First-principles data

## GeAlAsSe in #123
DFT (PBE) results
average volume per atom: 20.4 Å³/atom

## ZrHf5N6 in #187, -1.2% biaxial strain parallel to (11-20)
DFT (PBE) results
average volume per atom: 11.5 Å³/atom

## CuAuMg6 in #123
EAM (force field) results
average volume per atom: 20.2 Å³/atom

## AlGaO3 in #161, -1.5% biaxial strain parallel to (10-10)
PET-OMAD-S (machine-learned potential) results
average volume per atom: 8.9 Å³/atom

## GeSi2N4 in #11, -0.8% biaxial strain parallel to (001)
DFT (PBE) results
average volume per atom: 11.3 Å³/atom

## tetragonal AuCsCl3 perovskite in #139
DFT (PBE) results
average volume per atom: 32.9 Å³/atom
measured: volume = 30.49 Å³/atom (diffraction)

## CrFeAg2F7 in #74
PBE+U results
average volume per atom: 14.3 Å³/atom

## NiAs-type PtSb in P63/mmc
PET-OMat-S (machine-learned potential) results
average volume per atom: 21.4 Å³/atom
measured: volume = 20.20 Å³/atom (diffraction)

## Sn2CuAgNi4 in #166, +0.8% biaxial strain parallel to (0001)
PET-OMat-S (machine-learned potential) results
average volume per atom: 14.2 Å³/atom

## cubic lead zirconate in #221, Pmmm prior to relaxation
SevenNet-0 (machine-learned potential) results
average volume per atom: 14.9 Å³/atom
measured: PbZrO3 (Pbam): volume = 14.27 Å³/atom (100 K, diffraction)

## Hf2CN in #166
DFT (PBEsol) results
average volume per atom: 11.8 Å³/atom

## ordered Ta0.375Nb0.625N in #44, under uniaxial strain of +2.4% in the [001] direction
DFT (PBE) results
average volume per atom: 10.9 Å³/atom

## Ca3BaO in Pm-3m
DFT (PBEsol) results
average volume per atom: 29.2 Å³/atom

## BaCaGa4O8 in Imm2
PET-OMAD-S (machine-learned potential) results
average volume per atom: 13.9 Å³/atom
measured: volume = 14.01 Å³/atom (293 K, diffraction)

## ordered MgHf0.5Zr0.5O3 in #123
SevenNet-l3i5+D3(BJ) (machine-learned potential) results
average volume per atom: 13.6 Å³/atom

## Hf3ZrO8 in P-43m
DFT-LDA results
average volume per atom: 10.5 Å³/atom

## CrLaTeO6 in #162
r2SCAN meta-GGA results
average volume per atom: 13.9 Å³/atom

## In3Ga2AlN6 in P3m1
DFT (PBE) results
average volume per atom: 13.7 Å³/atom

## Ag2TaW in #44
SevenNet-0 (machine-learned potential) results
remark: doubtful: it relaxed to a cell whose proportions differ from the given one's by over 8%
average volume per atom: 17.2 Å³/atom

## Ga3NSb2 in #119
DFT (PBEsol) results
average volume per atom: 21.7 Å³/atom

## Ni3Pd2PtSi3 in #6, -2% biaxial strain parallel to (001)
optB88-vdW results
average volume per atom: 13.2 Å³/atom

## Ti7C3N4 in I4mm, at 1.5 GPa
GFN1-xTB (tight binding) results
average volume per atom: 9.4 Å³/atom

## trigonal tellurium in #152
DFT-LDA results
average volume per atom: 31.1 Å³/atom
measured: volume = 33.99 Å³/atom (diffraction)

## ordered Sc0.25In0.75N in #215
DFT (PBEsol) results
average volume per atom: 15.2 Å³/atom

## ordered GaSb0.75As0.25 in #38, 1.5 GPa
DFT-LDA results
average volume per atom: 25.8 Å³/atom

## Pb2SSe in P-4m2
DFT (PBEsol) results
average volume per atom: 36.9 Å³/atom

## wurtzite magnesium oxide
PBE+D3 results
average volume per atom: 12.3 Å³/atom
measured: MgO (Fm-3m): volume = 9.34 Å³/atom (296 K, diffraction)

## SnZrSr2O6 in #87, -0.75% biaxial strain parallel to (001)
rigid-ion Morse (force field) results
average volume per atom: 13.6 Å³/atom

## Al3Mg in #65
DFT (PBE) results
average volume per atom: 17.9 Å³/atom

## ordered CdSe0.2Te0.8 in #160
DFT-LDA results
average volume per atom: 31.4 Å³/atom

## barium iron tantalate in #123
MACE-MPA-0 (machine-learned potential) results
average volume per atom: 13.9 Å³/atom

## Ag3As in P63/mmc
DFT (PBEsol) results
average volume per atom: 18.2 Å³/atom